Computed values

[HSE06@PBE] magnesium metasilicate (MgSiO₃) (C2/m), (1 0 0) facet, 20.7 Å slab: computed energy gap = 5.11 eV [lab value: bulk MgSiO3 (enstatite, Pbca): band gap 8.8 eV (300 K, normal-incidence specular reflectance)]
[r²SCAN+D3(BJ)] ordered In₀.₅Ga₀.₅Se (R3m), 2D slab, 3 layers thick (remark: doubtful): ionization energy = 5.29 eV
[PBE+D3] ordered Hg₀.₂Zn₀.₈Se₀.₂S₀.₄Te₀.₄ (R3m): computed energy gap = 0.00 eV
[vdW-DF-C09] gallium arsenide (GaAs): formation enthalpy = -0.32 eV atom⁻¹ [lab value: formation enthalpy -74 kJ/mol (zincblende)]
[PBE+D3] zinc-blende GaSb (F-43m), neutral Sb interstitial, 32-atom cell, Sb-rich (remark: doubtful: it includes the strain energy of another functional's geometry): E_form = 3.14 eV
[DFT-PBE] ordered W₀.₅Mo₀.₅N (P3m1), neutral B in an interstitial position, 36 atoms per supercell, pure elements as reference (remark: doubtful): E_form = 0.11 eV
[DFT-r2SCAN] (1 0 0) θ-aluminum oxide surface, 17.4 Å slab: E_surf = 0.80 J/m2 [lab value: Al2O3 (phase not stated): mean surface energy 0.9 J/m²]
[SevenNet-l3i5 (machine-learned potential)] h-TiAl₂: formation enthalpy = -0.47 eV atom⁻¹
[DFT-HSE06] ordered Sb₂Se₀.₅S₀.₅Te₂, 2D slab (remark: doubtful): ionization energy = 5.77 eV
[PET-OMat-S (machine-learned potential)] (11-20) BaNa₉ surface (P-6m2), 3.9 Å slab: E_surf = 0.19 J/m2
[PET-OMat-S (machine-learned potential)] HfNi₅ (F-43m), Pt at the Ni position (16-fold site), 1 out of 20: substitution energy E_sub = -1.03 eV
[DFT-r2SCAN] Y₂Sc₂Si₂O₉F (P1), middle impurity pair: total spin moment m_s of the cell = 0.000 Bohr magnetons, largest on-site spin moment = 0.252 Bohr magnetons
[DFT-PBE] RhPtCo₃Al₁₀ (Pm), neutral Co vacancy defect (next to 8 Al, 1 Co and 1 Rh), periodic cell with 30 atoms: electronic density of states near the Fermi level (within about 0.4 eV) = 0.427 states/eV per atom
[DFT-PBEsol] zinc oxide (ZnO), (10-10) facet, 11.2 Å slab: electron affinity = 5.00 eV [lab value: electron affinity 4.6 eV ((10-10) face)]
[DFT-PBE] SiO2 (Cc), (010) surface, 13.2 Å film: mean distance to the closest neighbouring atom = 1.593 angstrom, slab thickness between the outermost nuclei = 12.12 angstrom, smallest interatomic separation = 1.535 angstrom
[DFT-PBEsol] In5AlAs5P (Pmm2): Voigt–Reuss–Hill shear modulus = 28.73 GPa, Young's modulus E in the Hill approximation = 74.12 GPa, highest zone-center phonon frequency of the computed cell = 358.0 1/cm, enthalpy of mixing ΔH_mix from the Pmm2 end members In₅AlP₆ and In₅AlAs₆ = 2.623 meV per atom, isotropic Poisson ratio (VRH) = 0.290, empirical Vickers hardness estimate = 4.338 GPa